Simulation summary

We ran hybrid DFT (HSE06) on Y3GaO6 in Cmc21 (at 4 GPa) and found that its calculated bandgap is 5.6 eV. Experimentally, Y3GaO6 (Cmc21) at ambient pressure has a band gap of 5.49 eV (powder, UV-visible absorption).
When Al2CO in P-4m2 is calculated with DFT (PBEsol), the c13 is 123.7 GPa, the c33 is 160.0 GPa, the c44 is 133.4 GPa, the ν_VRH is 0.253, the polycrystalline longitudinal sound velocity is 9.543 km/s and the transverse wave speed cT in a polycrystalline solid is 5.486 km/s.
We ran HSE12s on AlPt2Zn2Ga2 in R-3m and found that its calculated bandgap is 0.0 eV.
We ran PET-OMAD-S (machine-learned potential) on Sc4S2TeSeH4 in C2/m and found that its lowest optical phonon frequency at Γ (imaginary shown as negative) is 61.51 1/cm.
When TaWSi2C4 in P3m1 is calculated with DFT (r2SCAN) (remark: without LO-TO splitting), the top zone-centre optical mode is 825 1/cm.
When ceria (CeO2) in Fm-3m (+0.75% uniaxial strain along [001]) is calculated with DFT (PBEsol) (remark: without LO-TO splitting), the top zone-centre optical mode is 437 1/cm. Experiment gives unstrained CeO2 (cubic fluorite, Fm-3m) a highest zone-centre phonon of 464 cm⁻¹ (ceramic, 300 K, Raman scattering).
When LiSnP in P63mc is calculated with LAK (remark: doubtful: it includes the strain energy of another functional's geometry), the E_f is 0.0 eV per atom.
When BeMn3Te4 in P3m1 is calculated with DFT (PBEsol) (remark: not the ground state), the DOS near EF (about ±0.2 eV) is 0.652 states/eV per atom, the spin polarisation near the Fermi level is -74.52 %, the polycrystalline shear modulus in the Voigt-Reuss-Hill approximation is 12.61 GPa, the Young's modulus (Voigt–Reuss–Hill average) is 34.11 GPa, the c11 is 49.98 GPa and the c12 is 24.31 GPa.
We ran hybrid DFT (HSE06) on AgCu2Sn2 in P-6m2 and found that its DOS near EF (about ±0.2 eV) is 0.295 states/eV per atom.
We ran PET-OMat-S (machine-learned potential) on Tl3TaTe4 in I-43m and found that its cell volume per atom is 38 A^3/atom.
When InGa2Al2P5 in I-4m2 is calculated with DFT (PBEsol), the hole conductivity effective mass (directional harmonic mean) is 0.266 m_e, the polycrystalline shear modulus in the Voigt-Reuss-Hill approximation is 44.87 GPa, the Young's modulus (Voigt–Reuss–Hill average) is 113.8 GPa, the c11 is 150.2 GPa and the c12 is 32.99 GPa.
We ran r2SCAN50 on Al5N3O3 in Pmm2 and found that its cell volume per atom is 11 A^3/atom.
When CsNa2InCl6 in R3 is calculated with DFT (r2SCAN) (remark: doubtful), the hole conductivity effective mass (directional harmonic mean) is 4.234 m_e.
When LaAgTe2 in P212121 is calculated with HISS, the calculated bandgap is 1.9 eV.
We ran DFT (PBEsol) on Cd3Hg2Te5 in Imm2 (remark: without LO-TO splitting) and found that its top zone-centre optical mode is 150 1/cm.
We ran DFT-LDA on CaMgGa2Al in F222 and found that its calculated bandgap is 0.0 eV.
We ran rVV10 on Bi2OS2 in P4/nmm (+3% biaxial strain in the (001) plane, other dimensions held) and found that its lowest optical phonon frequency at Γ (imaginary shown as negative) is -87.85 1/cm.
When Sr3SbBr3 in Pm-3m is calculated with PET-OMAD-S+D3(BJ) (machine-learned potential), the B0 is 31 GPa.
We ran DFT (r2SCAN) on Cs2Na2HfSe3S in P1 and found that its lowest optical phonon frequency at Γ (imaginary shown as negative) is 30.83 1/cm, its average high-frequency dielectric constant is 3.197 and its polarization-averaged long-wavelength refractive index is 1.788.
When Ta2Nb2AsSb3 in Pmm2 is calculated with PET-OMat-S (machine-learned potential), the lowest optical phonon frequency at Γ (imaginary shown as negative) is 49.41 1/cm.
We ran DFT (PBEsol) on Na8SeS3 in Pm-3m and found that its polycrystalline shear modulus in the Voigt-Reuss-Hill approximation is 17.69 GPa, its Young's modulus (Voigt–Reuss–Hill average) is 44.08 GPa, its largest normal-mode wavenumber at the simulation cell's Brillouin-zone center is 249.4 1/cm, its ΔH_mix relative to Na2Se (Fm-3m) and Na2S (Fm-3m) is 3.250 meV atom⁻¹, its ν_VRH is 0.246 and its polycrystalline longitudinal sound velocity is 4.984 km/s.
When BaPdSbO6 in P312 is calculated with DFT (PBEsol), the lowest optical phonon frequency at Γ (imaginary shown as negative) is 90.10 1/cm.
When YTiGe in P4/nmm (on the lattice of YZrGe) is calculated with hybrid DFT (HSE06) (remark: without LO-TO splitting), the top zone-centre optical mode is 240 1/cm.
When CdGaAlSTeSe2 in P1 is calculated with hybrid DFT (HSE06), the calculated bandgap is 2.6 eV.